| formula | space group | case | experiment | theory | remark | result |
|---|---|---|---|---|---|---|
| Hf2Sn3Te10 | P-3m1 | -1% biaxial strain in the (0001) plane | - | MVS | doubtful: the gap is so narrow that the bands may be crossed or inverted | calculated minimum direct band gap 0.675 eV |
| monoclinic Pb4Cd2TeSSe4 | C2 | - | - | LDA | - | calculated minimum direct band gap 0.458 eV |
| trigonal GaPbIO6 | P312 | - | - | QSGW | - | calculated minimum direct band gap 5.050 eV |
| tetragonal SrSc2TiO6 | P4/mmm | - | - | HSE06 | - | calculated minimum direct band gap 1.178 eV |
| C18H18Cl2N2O2 | P-1 | -1% biaxial strain in the (010) plane | - | B3PW91 | - | calculated minimum direct band gap 4.351 eV |
| cubic CSe2 | Pa-3 | at p = 1 GPa | - | HSEsol | - | calculated minimum direct band gap 3.023 eV; hole effective mass mh* harmonically averaged over directions 0.894 m₀ |
| monoclinic Li2YScS4 | P2/m | - | - | PBEsol | - | calculated minimum direct band gap 1.554 eV |
| Ti3SnO8 | P2 | -0.75% uniaxial strain along [100] | - | r2SCANh | - | calculated minimum direct band gap 3.850 eV |
| tetragonal CsCu2P | I41/amd | at p = 0.5 GPa | - | HSE06 | - | calculated minimum direct band gap 2.015 eV |
| monoclinic C18H16S2 | P21/c | - | - | RS-DDH | - | calculated minimum direct band gap 4.713 eV |
| PbFCl-type BaFBr | - | - | band gap 8.3 eV (excitation spectrum threshold) | PBE0 | - | calculated minimum direct band gap 6.764 eV |
| inverse perovskite Ba3GeO | Pnma | +3.6% shear deformation between [001] and [100] | Ba3GeO (Pnma): optical gap 0.58 eV (at an unstated temperature, by diffuse reflectance, on a polycrystal) | GW (G0W0 from r2SCAN) | - | calculated minimum direct band gap 0.614 eV |
| rhombohedral Cd7ZnSeTe7 | R3m | - | - | HSE06 | - | calculated minimum direct band gap 1.244 eV |
| rhombohedral Bi3SbSeTe5 | R3m | - | - | r2SCAN+D3(BJ) | - | calculated minimum direct band gap 0.592 eV |
| orthorhombic Ba2Mg2SiGe | Pmc21 | - | - | B3LYP | - | calculated minimum direct band gap 0.863 eV; median optical transition energy 2.795 eV |
| trigonal BaOsGeO6 | P312 | +1.2% shear deformation between [1-100] and [11-20] | - | r2SCAN | - | calculated minimum direct band gap 0.290 eV |
| monoclinic C10H4As2S2 | P21/c | - | - | HSE06+D3(BJ) | - | calculated minimum direct band gap 2.004 eV; hole effective mass mh* harmonically averaged over directions 4.125 m₀ |
| Tl2VSCl5 | I4mm | - | - | LAK | - | calculated minimum direct band gap 1.162 eV |
| seifertite (SiO2) | Pbcn | - | SiO2 (P42/mnm): optical gap 8.75 eV (single crystal, 290 K, optical absorption threshold) | GW (G0W0 from r2SCAN) | - | calculated minimum direct band gap 9.089 eV |
| cubic K2LiGaF6 | Fm-3m | at p = 2.5 GPa | - | revPBE0 | - | calculated minimum direct band gap 9.979 eV |
| orthorhombic MgSc2SnN4 | Pmm2 | - | - | HSE06 | - | calculated minimum direct band gap 1.797 eV |
| Sr2SH2 | P-3m1 | +6.75% shear strain between [1-100] and [0001] | - | WC | - | calculated minimum direct band gap 2.826 eV |
| hexagonal Sb2O3 | P63mc | at p = 12 GPa | Sb2O3 (Pccn) at ambient pressure: band gap 3.32 eV (powder, UV-Vis diffuse reflectance) | B1WC | - | calculated minimum direct band gap 1.576 eV; median optical transition energy 5.959 eV |
| ZnAc2O4 | I4/mmm | +0.5% biaxial strain in the (001) plane | - | r2SCANh | - | calculated minimum direct band gap 4.261 eV |
| orthorhombic In2Ga3As5 | Imm2 | (001) plane strained biaxially by +2% | Ga0.6In0.4As (alloy, F-43m): band gap 0.9 eV (polycrystal, direct, n-type, extrapolated to 0 K, optical absorption) | r2SCAN | - | calculated minimum direct band gap 0.232 eV |
| monoclinic MgGaSiN3 | Cc | +2% biaxial strain in (001), no Poisson relaxation | - | HSE06 | - | calculated minimum direct band gap 4.704 eV; hole effective mass mh* harmonically averaged over directions 1.234 m₀; energy relative to the unstrained structure 12.39 meV/atom; mean in-plane stress (negative in compression) 8.914 GPa |
| Ba2HfSe4 | P21/m | +1.12% shear strain between [100] and [010] | - | HSE06 | - | calculated minimum direct band gap 2.999 eV; energy relative to the unstrained structure 0.009 meV/atom; shearing stress (τ) 0.009 GPa |
| MgBe3Ge4P8 | C2 | - | - | HSE06 | - | calculated minimum direct band gap 1.857 eV; hole effective mass mh* harmonically averaged over directions 0.318 m₀ |
| trigonal Y3LuSc2O9 | P3m1 | constrained to the La3LuSc2O9 lattice | - | WC | - | calculated minimum direct band gap 3.479 eV |
| monoclinic Cs2BaZn2Se4 | C2/m | - | - | HSE06 | - | calculated minimum direct band gap 2.745 eV |
| body-centered cubic SF6 | - | at p = 8 GPa | - | LC-ωPBE | - | calculated minimum direct band gap 15.61 eV |
| tetragonal Ba9Ge4O | I4/m | uniaxial strain ∥ [001]: +1.5%, transverse dimensions constant | - | HSE06 | - | calculated minimum direct band gap 0.517 eV; energy relative to the unstrained structure 1.214 meV/atom; uniaxial stress (+ tensile, − compressive) 0.796 GPa |